{"compound": "In3GaP4 (indium gallium phosphide)", "space_group": "R3m, No. 160", "system": "neutral interstitial Li atom (Li_i), 32-atom cell, from the pure elements", "method": "DFT (PBEsol)", "remark": "doubtful", "formation enthalpy [eV]": -0.02}
{"compound": "Rb-Li-La compound RbLi4La", "space_group": "P6/mmm, No. 191", "method": "DFT (PBE)", "remark": "doubtful: it includes the strain energy of another functional's geometry", "E_form [eV per atom]": 0.20}
{"compound": "MgZnO2 (magnesium zinc oxide)", "space_group": "Pmn21, No. 31", "method": "HSE06+D3(BJ)", "computed width of the largest electronic gap close to EF [eV]": 3.491, "computed highest occupied to lowest unoccupied eigenvalue gap [eV]": 3.491, "experimental value": "MgZnO2 (alloy, P63mc): band gap 4.5 eV (film)"}
{"compound": "w-BN", "space_group": "P63mc", "system": "(11-20) surface, 8.9 Å film", "method": "non-SCC DFTB+LJ (tight binding)", "γ_surf [J m⁻²]": 1.48}
{"compound": "Sc4InN5", "space_group": "I4/mmm", "system": "(110) surface, 9.0 Å film", "method": "PET-OMat-S (machine-learned potential)", "γ_surf [J m⁻²]": 1.01}
{"compound": "rock-salt TiN(001)", "system": "8.3 Å film", "method": "DFT (PBE)", "workfunction [eV]": 2.81, "experimental value": "TiN (Fm-3m): work function 3.74 eV (approximate value)"}
{"compound": "NbMoReS6", "space_group": "Cm", "method": "r²SCAN+D3(BJ)-ATM", "average volume per atom [Å^3/atom]": 18.4}
{"compound": "Cs2NaAgF6", "space_group": "I4/mmm", "method": "DFT (PBE)", "average volume per atom [Å^3/atom]": 19.0}
{"compound": "WSBr(001)", "space_group": "F-43m, No. 216", "system": "10.1 Å film", "method": "DFT (PBE)", "computed lowest direct band-gap energy E_dir [eV]": 0.683}
{"compound": "CaF2", "space_group": "Fm-3m", "method": "DFT-LDA", "unit-cell parameter a [Å]": 5.325, "density ρ [g/cc]": 3.434, "mean nearest-neighbor separation [Å]": 2.306, "minimum distance between any two atoms [Å]": 2.306, "experimental value": "a = 5.45 Å, density 3.18 g/cm³ (natural)"}
{"compound": "SnPbS2 (tin lead sulfide)", "space_group": "P4/mmm, No. 123", "system": "(110) surface, 14.6 Å film", "method": "PET-OMat-S (machine-learned potential)", "γ_surf [J m⁻²]": 0.16}
{"compound": "famatinite (Cu3SbS4)", "system": "neutral Cu vacancy (V_Cu) (site 1 of 2), 32-atom cell", "method": "r2SCAN meta-GGA", "density of states within about 0.4 eV of the Fermi energy [states/eV per atom]": 0.225}